First-principles data

LiPdGa2 (Fm-3m) / r²SCAN / formation energy: -0.52 eV per atom
KNbO3 (Ima2) / r²SCAN / formation energy: -2.70 eV per atom [measured: KNbO3 (orthorhombic perovskite, Amm2): formation enthalpy -1336 kJ/mol (powder, 298 K, oxide melt solution calorimetry with thermochemical cycle)]
Lu2BiZrO4 (P4/mmm) / r2SCANh / formation energy: -3.18 eV per atom
MgHfN2 (R-3m) / PBE / formation energy: -1.40 eV per atom
Ba3TeF4 (P4/mmm) / r2SCANh / formation energy: -3.71 eV per atom
Li2MgGa (Fm-3m) / r²SCAN / formation energy: -0.21 eV per atom
Co4I3Br9 (R32) / r²SCAN / formation energy: -0.40 eV per atom
Ta14Re2PdSe2 (I4/mmm), no spin / r2SCAN+rVV10 / formation energy: -0.31 eV per atom
Sr2NiTaO6 (I4/m) / r2SCAN+U / formation energy: -2.79 eV per atom
Zr2WB3 (Cmcm) / PBE / formation energy: -0.64 eV per atom
CsCoF3 (P63/mmc) / r2SCAN+U / formation energy: -2.63 eV per atom
CsTlTiO3 (P21/m) / HSEsol / formation energy: -2.23 eV per atom